Calculated properties

- Co3SmB2 (space group P6/mmm, no. 191), -3.6% uniaxial deformation along [0001]: DFT (PBEsol) average strain perpendicular to the loading direction 1.651 %
- AlGa6N3P4 (space group R3m, no. 160): r2SCAN meta-GGA length of lattice vector a 3.579 angstrom, c-axis lattice parameter 61.55 angstrom, ρ 4.460 g/cm³, mean nearest-neighbor separation 2.102 angstrom
- MnCo2Al4 (space group R-3m): mBEEF (remark: doubtful: it includes the strain energy of another functional's geometry) ΔH_f -0.48 eV atom⁻¹
- NiPt4Mn3 (space group Cmmm, no. 65): DFT (PBEsol) magnetic moment per atom 0.00 μB per atom
- ScAuAl (space group P-62c), -1.6% biaxial strain in the (10-10) plane: HSE06 hybrid DFT (remark: doubtful: the k-mesh, or the interpolation on it, may be too coarse) E(ε) − E(0) 5.479 meV/atom
- Bi3AuPd4Ba2 (space group P-4m2, no. 115): DFT (PBEsol) calculated bandgap 0.00 eV
- TiZn2O4 (space group P4322, no. 95), under biaxial strain of -1.5% in the (001) plane: DFT (PBEsol) electron effective mass m* 1.59 m0
- TiCu2Al (space group P4/mmm): EAM (force field) (remark: doubtful: it relaxed to a cell whose proportions differ from the given one's by over 8%) atomic volume 14.7 Å^3/atom [experiment: TiCu2Al (Fm-3m): volume = 13.66 Å³/atom (diffraction)]
- TiNb2Se6 (space group C2/m, no. 12): r²SCAN+D3(BJ) ρ 5.823 g/cm³, mean nearest-neighbor separation 2.567 angstrom, length of lattice vector a 16.17 angstrom, cell length b 3.493 angstrom, c-axis lattice parameter 7.553 angstrom, lattice angle β of the conventional cell 109.0 °
- TiPtGa (space group P63/mmc): HSE06 hybrid DFT density of electronic states g(E) within roughly 0.2 eV on either side of the Fermi level 0.330 states/eV per atom
- InGaAs2 (space group P3m1), +0.8% biaxial strain in the (10-10) plane: PBEsol0 calculated bandgap 0.95 eV [experiment: Ga0.5In0.5As (alloy): band gap = 0.8 eV (polycrystal, 100 K, direct, n = 5e16 to 2.5e18 cm-3, photoconductivity)]
- Al3Fe5 (space group Cmmm, no. 65), +0.75% uniaxial deformation along [001]: DFT (PBEsol) length of lattice vector a 5.601 angstrom, cell length b 7.970 angstrom, c-axis lattice parameter 4.006 angstrom, ρ 6.690 g/cm³, mean nearest-neighbor separation 2.421 angstrom, minimum first-shell distance around Fe 2.411 angstrom